When bcc Cr is calculated with PBEsol, the density of states within about 0.2 eV of the Fermi energy is 0.688 states/eV per atom, the mean magnitude of the group velocity on the Fermi surface is 5.371 10⁵ m/s, the Voigt–Reuss–Hill shear modulus is 130.6 GPa, the Hill-averaged Young's modulus is 339.9 GPa, the second-order elastic constant C11 is 533.3 GPa and the second-order elastic constant C12 is 160.6 GPa. Experimentally, it has a shear modulus of 110 GPa (298 K), a Young's modulus of 280 GPa, a C11 of 350 GPa (bcc, single crystal, 298 K) and a C12 of 67.8 GPa (single crystal, 300 K).
We ran r2SCAN on Li3Ge (Fm-3m) and found that its density of states within about 0.2 eV of the Fermi energy is 0.324 states/eV per atom and its mean magnitude of the group velocity on the Fermi surface is 7.727 10⁵ m/s.